Calculated properties

Compound, Symmetry, Case, lab value, Method, Remark, Result
BaZn3O4, Cmmm, -, -, N12, -, formation energy from the elements -1.51 eV per atom
Mg₂ZnHgS₄, P-42m, -, -, HLE16, -, mh* (harmonic average over directions) 0.833 m₀
CaTe, P6₃/mmc, -, -, CHGNet 0.3.0 (machine-learned potential), -, lowest zone-centre optic mode frequency (negative when imaginary) 49.80 cm⁻¹
VRu₃B, Pm-3m, -, -, PBEsol, -, cell volume per atom 12.6 Å^3/atom
Bi₃Tl₃Se₂STe₃, Cm, -, -, sX-LDA, -, calculated band gap 0.42 eV
W₅Au, Cmmm, -, -, EAM (force field), -, G_VRH 115.3 GPa; Hill Young's modulus EH 302.4 GPa; Poisson's ratio (Voigt–Reuss–Hill average) 0.311; longitudinal sound speed in the polycrystalline material 4.737 km/s; transverse acoustic velocity vT in polycrystalline form 2.481 km/s; Debye temperature ΘD from the average sound velocity 324.6 K
ScBiAl₂O₆, R3, -, -, r²SCAN, -, cell volume per atom 10.4 Å^3/atom
SrAuSb, P-6m2, +0.8% uniaxial strain along [11-20], -, BEEF-vdW, -, density of states within about 0.2 eV of the Fermi energy 0.082 states/eV per atom; energy difference ΔE with respect to the unstrained lattice 0.466 meV per atom; uniaxial stress σ (positive in tension) 0.640 GPa
KAlO2, C2, -, "KAlO2 (cubic, Fd-3m): refractive index = 1.603 (single crystal, at 589 nm)", HSE06+BSE, -, binding energy Eb of the lowest-energy direct exciton 1.454 eV; refractive index at 589 nm including excitonic effects 1.601
LiBiS₂, R-3m, -, -, HISS, -, calculated smallest direct gap 3.102 eV
SiO₂, Ibam, under uniaxial strain of -1.2% in the [100] direction, unstrained SiO2 (P42/mnm): highest zone-centre phonon = 966.2 cm⁻¹ (Raman), PBEsol, without LO-TO splitting, highest-frequency Γ mode without LO–TO splitting 1199 cm⁻¹
ZrSn3Te5Se3, P1, -, -, rVV10, -, ρ_calc 5.827 g/cm^3; mean distance to the closest neighbouring atom 2.831 Å; lattice parameter a 5.937 Å; lattice parameter b 7.315 Å; lattice parameter c 8.722 Å; avg. distance from Se to its 3 NNs 2.832 Å
NaIO₃, R3m, -, "NaIO3 (Pnma): formation enthalpy = -481.8 kJ/mol, or -0.9987 eV/atom (298.15 K, National Bureau of Standards evaluation of thermochemical measurements)", r²SCAN, -, formation energy from the elements -0.91 eV per atom
Ta3V2W, Cmmm, -, -, PBEsol+DMFT, -, calculated band gap 0.00 eV
Ca2BiSb2, Immm, +2.4% biaxial strain in the (100) plane, -, r²SCAN, -, cell volume per atom 31.3 Å^3/atom
HfSe2, R-3m, -, "HfSe2 (1T, P-3m1): smallest direct gap = 2.02 eV (reflectivity)", HISS, -, calculated smallest direct gap 2.642 eV